Calculated properties

## TaNb2P3 (space group Fdd2)
PBEsol results
density: 8.194 g/cm³
mean distance to the nearest neighbour: 2.515 Å
lattice constant a: 4.691 Å
lattice constant b: 14.07 Å
lattice constant c: 11.29 Å

## monoclinic Li3Co2NiO6 (space group C2/m, monoclinic), +0.8% biaxial strain in the (001) plane
PBEsol results
calculated band gap: 0.00 eV

## monoclinic Sb6Se2Te7 (space group C2/m, monoclinic)
rSCAN results
hole mass (harmonic mean over directions): 0.112 m_e

## cubic CoFe (space group Pm-3m, cubic)
WC results
density of states within about 0.2 eV of the Fermi level: 0.745 states/eV per atom
mean Fermi velocity: 3.390 10⁵ m/s
spin polarisation near the Fermi level: -61.99 %
largest spin moment on one atom: 2.708 μB
experimental value: ordered moment = 3 μB (B2, for Fe, ordered alloy, approximate value, polarised neutron diffraction)

## rhombohedral InGa2AlO6 (space group R3, rhombohedral), +3% biaxial strain in the (0001) plane
PBE results
remark: doubtful
hole mass (harmonic mean over directions): 1.706 m_e

## tetragonal Rb2Na2PBr (space group P4mm, tetragonal)
MS2 results
electron effective mass: 0.20 m_e

## tetragonal BaPbHf2O6 (space group P4/mmm, tetragonal), +3.6% shear strain between [100] and [001]
r2SCAN results
mean distance to the nearest neighbour: 2.227 Å
shortest distance from O to its first shell of neighbours: 2.049 Å
longest distance from O to its first shell of neighbours: 2.091 Å

## GaSe, sheet, +2.25% biaxial strain in its plane
r2SCAN results
ionization potential: 5.95 eV

## AlBiFe2O6 (space group C2/m), on the lattice of ScBiFe2O6
r2SCAN results
magnetic moment: 0.77 μB/atom

## HfZrSi2 (space group P21/m), -0.5% biaxial strain in the (001) plane
PBE results
density of states within about 0.2 eV of the Fermi level: 0.244 states/eV per atom
energy relative to the unstrained cell: 0.833 meV/atom
mean in-plane stress, positive in tension: -1.392 GPa

## cubic InAl3As4 (space group P-43m, cubic), +2.25% uniaxial strain along [001]
GLLB-SC results
hole mass (harmonic mean over directions): 0.239 m_e

## double perovskite Ba2NiMoO6
SevenNet-0 (machine-learned potential) results
volume: 13.7 Å³/atom
experimental value: volume = 13.03 Å³/atom (diffraction)

## tetragonal Pt5SnPb (space group P4/mmm, tetragonal)
PET-MAD-S 1.6 (machine-learned potential) results
remark: without LO-TO splitting
highest zone-center phonon: 170 cm-1

## rhombohedral Li2VNbO6 (space group R3, rhombohedral)
PBE results
formation energy: -2.45 eV/atom

## tetragonal LuScAl2O6 (space group P4/mmm, tetragonal)
r2SCAN+rVV10 results
hole mass (harmonic mean over directions): 0.709 m_e

## Cd2I3Cl (space group R-3m)
PBE+D3(BJ) results
shear modulus (Hill average): 8.35 GPa
Young's modulus (Hill average): 21.57 GPa
elastic constant C11: 43.15 GPa
elastic constant C12: 15.85 GPa
elastic constant C13: 7.80 GPa

## zinc-blende BeSe
revPBE+D3(BJ) results
static dielectric constant: 7.5

## cubic KCuO (space group F-43m, cubic)
MACE-MPA-0 (machine-learned potential) results
elastic constant C11: 107.5 GPa
elastic constant C12: 14.16 GPa
elastic constant C44: -732.0 GPa

## rhombohedral Pb3AsPO8 (space group R3m, rhombohedral), at 4 GPa
vdW-DF-C09 results
remark: doubtful
hole mass (harmonic mean over directions): 1.566 m_e

## Cs2YAgF6 (space group Fm-3m), +3% biaxial strain in the (110) plane
PET-MAD-S 1.6 (machine-learned potential) results
energy relative to the unstrained cell: 5.725 meV/atom
mean in-plane stress, positive in tension: 1.472 GPa

## trigonal Y2Bi2AsCl (space group P3m1, trigonal)
r2SCAN+D3(BJ) results
formation energy: -0.84 eV/atom

## Ruddlesden-Popper Sr2ZrO4 (space group I4/mmm), -1.5% biaxial strain in the (001) plane
PBEsol results
hole mass (harmonic mean over directions): 1.450 m_e
energy relative to the unstrained cell: 6.177 meV/atom
mean in-plane stress, positive in tension: -4.321 GPa

## tetragonal HfNbCr2Mo4 (space group P4/mmm, tetragonal), +1% uniaxial strain along [001]
r2SCAN results
remark: doubtful: the average over energy may be far from the value at the Fermi level itself, and can even change the other way
density of states within about 0.2 eV of the Fermi level: 0.700 states/eV per atom

## Sn2SSe, atomically thin sheet, on the lattice of Pb2SSe
PBEsol results
remark: doubtful: the k-points may have missed a band edge, or a crossing of bands
ionization potential: 4.57 eV